ordered K0.5Li0.5TaS3 in R3 by DFT-PBE => volume 22 Å³/atom
O2V(R), (001)-layered antiferromagnetic order by WC => volume 10 Å³/atom; vs measured: VO2 (P42/mnm): volume 9.77 Å³/atom (diffraction)
ilmenite-type MnSnO3 in R-3, +1.5% biaxial strain in the (0001) plane by rigid-ion Morse (force field) => volume 12 Å³/atom; vs measured: unstrained MnSnO3 (R-3): volume 12.02 Å³/atom (diffraction)
O3Sb2 in P-3m1 by SevenNet-0 (machine-learned potential) => volume 14 Å³/atom; vs measured: O3Sb2 (Fd-3m): volume 17.10 Å³/atom (diffraction)
GaIn2Sb3 in Imm2 by PET-OMAD-S (machine-learned potential) => volume 32 Å³/atom
C3Ge2PbSi4 in R3m by r²SCAN+rVV10 => volume 15 Å³/atom
Mg2SSe2Zn in I-4m2 by DFT (r2SCAN) => volume 24 Å³/atom
cubic O3SnTi by PET-OMAD-S (machine-learned potential) => volume 12 Å³/atom
CuLa2S6Ti in Fm-3m by MACE-MPA-0 (machine-learned potential) => volume 21 Å³/atom
F6Pb2Sr in I4/mmm by r²SCAN+rVV10 => volume 17 Å³/atom
Al2LiRh in Fm-3m by optB86b-vdW => volume 14 Å³/atom; vs measured: volume 13.35 Å³/atom (diffraction)
Pd2Pt4Si3 in Amm2 by DFT-PBE => volume 15 Å³/atom
ordered InTe0.5Se0.5 in Cm, -1.2% equibiaxial strain in (001) by PBE+D3(BJ) => volume 32 Å³/atom
CHfN2Zr2 in C2 by DFT-PBE => volume 12 Å³/atom
ordered Ge0.5Si0.5O2 in C2/m by SevenNet-l3i5 (machine-learned potential) => volume 9 Å³/atom
CGe3Si4 in Amm2 by DFT-PBEsol => volume 18 Å³/atom
MoN4Nb2Zr in P2/m, +1.6% strain applied along the [010] axis by DFT-PBEsol => volume 11 Å³/atom
As2O7Zn2 in C2/m, +0.5% equibiaxial strain in (100) by PET-OMat-S+D3(BJ) (machine-learned potential) => volume 12 Å³/atom; vs measured: unstrained As2O7Zn2 (C2/c): volume 12.13 Å³/atom (240 K, diffraction)
Ta2W in P-3m1 by DFT-PBEsol => volume 17 Å³/atom
SbB5N6 in R32 by GFN1-xTB (tight binding) => volume 10 Å³/atom
BO4P in C2 by DFT-PBEsol => volume 10 Å³/atom; vs measured: BO4P (P3121): volume 9.48 Å³/atom (diffraction)
N2WZr in R-3m, P = 10 GPa by DFT-PBEsol => volume 10 Å³/atom
HfO8Si2Sn in Pm by DFT-PBEsol => volume 10 Å³/atom
Ba2NbO6Sc in P4/mmm, P = 7.5 GPa by DFT (r2SCAN) => volume 13 Å³/atom